compound; symmetry; system; method; atomic volume [Å3/atom]; observed
Nb2V5Cu3; P21/m; -; r2SCAN; 13.8; -
NiAs2O6; P-31m; -; r2SCAN+U; 9.8; -
CoTa2O7; I-4m2; -; r2SCAN; 12.6; -
La3PdInS7; P63; -; r2SCAN; 24.4; -
Li2NiSi2; P-3m1; -; r2SCAN; 14.3; -
Li2MgCdHfO5; C2; -; r2SCAN; 10.7; -
Mn2Ni6GaGe; R-3m; -; revTPSS; 11.1; -
Sc2Re; C2/m; -; r2SCAN; 19.8; -
SrLa3SbSe4; Cm; -; r2SCAN; 35.1; -
MgSn2O5; Cc; without spin polarization; r2SCAN+U+rVV10; 11.8; -
Ti3Mo18Re6Se32; R3; -; PBEsol; 20.1; -
Zn2MoSiN4; Pm; -; r2SCAN; 10.5; -
TlGeSe3; Cc; -; r2SCAN+rVV10; 28.6; -
Ga7Ge2; C2/m; -; r2SCAN; 20.7; -
MgNb2N4; P4122; -; r2SCAN; 11.8; -
indium (In); Cmcm; without spin polarization; r2SCAN; 26.9; In (I4/mmm): volume = 26.02 Å³/atom (diffraction)
Ni2TiS4; Cm; -; r2SCAN; 16.1; -
Ba4TiIr2O12; R-3m; -; r2SCAN; 15.1; -
Han purple (BaCuSi2O6); I41/acd; -; r2SCAN; 14.0; volume = 13.86 Å³/atom (diffraction)
Nb2SiO5; C2/m; -; r2SCAN; 11.5; -
CsFePO5; P-1; -; r2SCAN+U; 16.7; -
La2ReO5; I4/m; without spin polarization; r2SCAN; 15.1; -
Rh2FeIn; P4/mmm; -; r2SCAN; 14.9; -
Al4Ge3; C2221; -; r2SCAN; 21.6; -